{"compound": "HfGeO₄", "space_group": "Cmmm", "system": "biaxially strained by +1% in the (001) plane", "measured": "unstrained HfGeO4 (I41/a): volume 10.34 Å³/atom (diffraction)", "method": "MACE-MPA-0 (machine-learned potential)", "volume [Å³/atom]": 11.3}
{"compound": "ZnTiGa₂", "space_group": "P4/mmm", "method": "DFT-PBEsol", "density of states within about 0.2 eV of the Fermi level [states/eV per atom]": 0.273, "mean Fermi velocity [10⁵ m/s]": 7.077}
{"compound": "ordered CsAuZnTe₁.₅Se₀.₅", "space_group": "Cm", "method": "PET-MAD-S 1.6 (machine-learned potential)", "shear modulus (Hill average) [GPa]": 7.02, "Young's modulus (Hill average) [GPa]": 18.70, "highest zone-centre vibration of the computed cell [cm⁻¹]": 207.2, "energy of mixing from CsAuZnSe2 and CsAuZnTe2 in the Cmme structure [meV/atom]": 4.136, "Poisson's ratio (Hill average)": 0.332, "longitudinal speed of sound in a polycrystal [km/s]": 2.118}
{"compound": "ordered In₀.₂₅Ga₀.₇₅Te₀.₇₅S₀.₂₅", "space_group": "P3m1", "system": "at 1.5 GPa", "method": "r²SCAN+D3(BJ)", "volume [Å³/atom]": 28.0}
{"compound": "Sc₂Ni₂Ge", "space_group": "Immm", "system": "(010) biaxial strain, ε∥ = +3%, ε⊥ = 0", "method": "PET-OMAD-S (machine-learned potential)", "energy relative to the unstrained cell [meV/atom]": 21.38, "mean in-plane stress, positive in tension [GPa]": 6.994}
{"compound": "Ca₃Fe₂PbO₉", "space_group": "P-3m1", "method": "r²SCAN+rVV10", "net magnetic moment [μB/atom]": 0.40}
{"compound": "Ni₅Sn", "space_group": "Cmmm", "method": "PET-OMat-S (machine-learned potential)", "volume [Å³/atom]": 12.2}
{"compound": "LiLa₂CuO₂S₂", "space_group": "P-4m2", "system": "biaxially strained by -0.8% in the (100) plane", "method": "DFT (r2SCAN)", "energy relative to the unstrained cell [meV/atom]": 1.139, "mean in-plane stress, positive in tension [GPa]": -1.349}
{"compound": "GdFe₂Si₂", "space_group": "I4/mmm", "method": "DFT (r2SCAN)", "remark": "doubtful: the cell isn't fully relaxed", "net magnetic moment [μB/atom]": 0.89}
{"compound": "TiTaNbIr", "space_group": "F-43m", "system": "biaxially strained by -0.5% in the (001) plane", "method": "hybrid DFT (HSE06)", "lowest optical phonon at the zone centre (negative if imaginary) [cm⁻¹]": 154.0}
{"compound": "TaPtCu4", "space_group": "F-43m", "method": "DFT-PBEsol", "phonon-limited resistivity at 300 K [μΩ cm]": 45.3}
{"compound": "I₈BrCl₃", "space_group": "P1", "system": "biaxially strained by -1.5% in the (100) plane", "method": "HSE06+D3(BJ)", "lowest optical phonon at the zone centre (negative if imaginary) [cm⁻¹]": 14.83}
{"compound": "In₂CuAg", "space_group": "Pm", "method": "DFT (r2SCAN)", "formation energy [eV/atom]": 0.04}
{"compound": "Nb", "space_group": "Cccm", "method": "SOGGA", "density of states within about 0.2 eV of the Fermi level [states/eV per atom]": 1.062}
{"compound": "Nb2NiSi2", "space_group": "P4/mbm", "method": "DFT (r2SCAN)", "density of states within about 0.2 eV of the Fermi level [states/eV per atom]": 0.562}
{"compound": "SrReF6", "space_group": "R-3", "method": "DFT (r2SCAN)", "lowest optical phonon at the zone centre (negative if imaginary) [cm⁻¹]": 21.04}
{"compound": "ZnPd₅Al₄", "space_group": "P4/mmm", "method": "DFT-PBEsol", "volume [Å³/atom]": 14.0}
{"compound": "ordered AlSb₀.₆₂₅As₀.₃₇₅", "space_group": "R3", "method": "DFT-PBEsol", "remark": "doubtful: differences from other cells or methods may come from unequal k-meshes, smearings or other settings", "highest zone-centre vibration of the computed cell [cm⁻¹]": 325.7}
{"compound": "BaMgAg₂V₂O₈", "space_group": "P-3", "system": "[1-100] axis strained by +2.25%, remaining dimensions unchanged", "method": "hybrid DFT (HSE06)", "mean distance to the nearest neighbour [Å]": 1.909, "shortest distance from V to its first shell of neighbours [Å]": 1.662, "longest distance from V to its first shell of neighbours [Å]": 1.725}
{"compound": "Zr2WTiSi4", "space_group": "Pm", "method": "MS-B86bl", "density of states within about 0.2 eV of the Fermi level [states/eV per atom]": 0.525}
{"compound": "Be3Hg2ZnSe6", "space_group": "P3m1", "system": "on the lattice of Be3Hg2ZnS6", "method": "DFT-PBEsol", "remark": "without LO-TO splitting", "highest zone-center phonon frequency [cm-1]": 638}
{"compound": "B2 YAg", "measured": "volume 23.70 Å³/atom (diffraction)", "method": "DFT-PBEsol", "volume [Å³/atom]": 23.0}
{"compound": "ordered Hf₀.₂₅Ti₀.₇₅Zn", "space_group": "I4/mmm", "method": "DFT-PBEsol", "volume [Å³/atom]": 15.5}
{"compound": "Au₂CdI₄", "space_group": "P-42m", "method": "DFT (r2SCAN)", "volume [Å³/atom]": 37.1}